Simulation summary

GGA-PBE gives orthorhombic intermetallic IrNiCu₂Al₄ (Pmmm, No. 47) a mean atomic volume of 13.2 Å³/atom. GGA-PBEsol gives orthorhombic KBiSn₂O₆ (potassium bismuth tin oxide) (Amm2, No. 38) (at 8 GPa) a mean atomic volume of 13.0 Å³/atom. GGA-PBE gives tetragonal K₂TaNbO₆ (potassium tantalum niobium oxide) (P4mm, No. 99) (-0.75% uniaxial strain along [100]) a mean atomic volume of 13.2 Å³/atom. Experiment gives unstrained Si2N2O (Cmc21) a volume of 11.76 Å³/atom (diffraction). PBE+D3(BJ) gives Si2N2O (Cmc21) (+3% biaxial strain in the (001) plane) a mean atomic volume of 12.4 Å³/atom. PET-OMat-S (machine-learned potential) predicts that Ni8GeSi7 (Pm) (+3.6% uniaxial strain along [001]) has a mean atomic volume of 12.4 Å³/atom. MACE-MPA-0 (machine-learned potential) gives rhombohedral GdGa₂AlO₆ (gadolinium gallium aluminum oxide) (R3, No. 146) a mean atomic volume of 10.9 Å³/atom. As measured, MgLa (Pm-3m) has a volume of 31.29 Å³/atom (diffraction). GGA-PBEsol gives B2 MgLa (Pm-3m) a mean atomic volume of 29.8 Å³/atom. GGA-PBE gives trigonal ordered Ge₀.₇₅Sn₀.₂₅ (P3m1, No. 156) a mean atomic volume of 26.9 Å³/atom. Measurements on unstrained AgCl (Fm-3m) find a volume of 21.33 Å³/atom (diffraction). GFN1-xTB (tight binding) gives rock-salt AgCl (Fm-3m, No. 225) (+1.6% uniaxial strain along [001]) a mean atomic volume of 21.9 Å³/atom. rev-vdW-DF2 gives orthorhombic ordered Ge₀.₂₅Si₀.₇₅C (Pmm2, No. 25) a mean atomic volume of 11.4 Å³/atom. r²SCAN gives tetragonal Rb₂TaNbO₆ (rubidium tantalum niobium oxide) (P4/mmm, No. 123) a mean atomic volume of 13.2 Å³/atom. As measured, LiTaO3 (R3c) has a volume of 10.57 Å³/atom (293 K, diffraction). GGA-PBEsol predicts that ferroelectric LiTaO₃ (R3c, No. 161) has a mean atomic volume of 10.5 Å³/atom. PBE+D3(BJ) predicts that HfPtS2Se2 (C2/m) has a mean atomic volume of 21.0 Å³/atom. When Cs2TiCl6 (Fm-3m) at ambient pressure is measured, the volume is 29.64 Å³/atom (diffraction). GGA-PBE predicts that Cs2TiCl6 (Fm-3m) (at 1.5 GPa) has a mean atomic volume of 29.6 Å³/atom. MEAM (force field) gives tetragonal intermetallic Mn₃CoNi₈ (P4/mmm, No. 123) a mean atomic volume of 11.3 Å³/atom. vdW-DF-cx gives orthorhombic ordered ZnSe₀.₅Te₀.₅ (Pmmm, No. 47) a mean atomic volume of 20.9 Å³/atom.